Computed values

According to LDA, a C substitutional on N (C_{N}) in trigonal Mo1 N2 Ta1 (No. 164) (C doping level: 5.56%) has an electronic density of states near the Fermi level (within about 0.4 eV) of 0.366 states/eV per atom.

According to WC, a cubic Fe(1 1 1) slab (No. 225) (d_slab = 5.9 Å) (remark: doubtful) has a surface energy σ of 3.01 J m-2. When Fe (δ, Im-3m) is measured, the mean surface energy is 2.22 J/m² (high temperature, printed temperature unit doubtful).

At the MACE-MPA-0+D3(BJ) (machine-learned potential) level, Al substituting for Sn in zinc-blende SnC (F-43m) (1 in 16) shows a ΔE_sub of -1.18 eV.

At the PBEsol level, the (110) surface of vacancy-ordered double perovskite Cs2SnCl6 (Fm-3m) (7.3 Å film) shows an ionisation energy of 7.19 eV.

At the PBE level, tetragonal B2 C2 La1 (No. 127) shows a ρ of 5.274 g/cc, an average nearest-neighbor distance of 1.798 angstrom, a lattice parameter along the a axis of 5.402 angstrom, a unit-cell parameter c of 3.983 angstrom and a mean bond length at the La site for 16-fold coordination of 2.865 angstrom. Experimentally, it has a = 5.402, c = 3.959 Å (diffraction).

At the LDA level, GeSe (R3m) shows a calculated band-gap energy of 0.48 eV. In the lab, GeSe (Pnma) shows a band gap of 1.0 eV (single crystal, optical absorption).

At the HSE06@PBE level, a trigonal Al1 Ga1 Sb2(11-20) slab (No. 156) (d_slab = 8.7 Å) shows a calculated band-gap energy of 1.44 eV.

According to PBE, a monoclinic Al1 Cu2 In1 O4(0 1 0) slab (No. 12) (d_slab = 4.6 Å) has an electron affinity χ of 4.34 eV.

According to SevenNet-l3i5 (machine-learned potential), orthorhombic Ag1 Cu1 In1 Sn1 (No. 31) has a compression modulus of 59 GPa.

At the PBE level, trigonal Ga1 In1 Sb2 (No. 156) shows a lattice parameter along the a axis of 4.532 angstrom, a unit-cell parameter c of 7.483 angstrom, a ρ of 5.340 g/cc, an average nearest-neighbor distance of 2.745 angstrom and a mean bond length at the In site for 4-fold coordination of 2.836 angstrom.

According to PBEsol, a Ta substitutional on Nb (Ta_{Nb}) in cubic Co2 Nb1 (No. 227) (on 1 of 8 sublattice sites) has a ΔE_sub of -0.17 eV.

At the BLYP level, a Pt substitutional on Ni (Pt_{Ni}) in 1T-NiTe2 (on 1 of 9 sublattice sites) (remark: doubtful: it includes the strain energy of another functional's geometry) shows a ΔE_sub of -0.41 eV.

According to PBEsol, a FeB-type HfSi(1 0 0) slab (No. 62) (d_slab = 13.7 Å) has an electronic density of states near the Fermi level (within about 0.2 eV) of 0.473 states/eV per atom.

According to HSE06@PBE, the (100) surface of HfZrO4 (Pmmn) (5.4 Å film) has an electron affinity χ of 1.64 eV.

At the MACE-MPA-0 (machine-learned potential) level, a neutral O vacancy (site 2 of 4) in ZrTi3O8 (P2/m) (48-atom cell, from the pure elements) shows a formation energy of 3.80 eV.

According to LDA, a neutral P vacancy in wurtzite GaP (P63mc) (36-atom cell) (remark: doubtful) has a net μ_spin per cell of 0.283 Bohr magnetons and a max. atomic spin moment ms of 0.022 Bohr magnetons.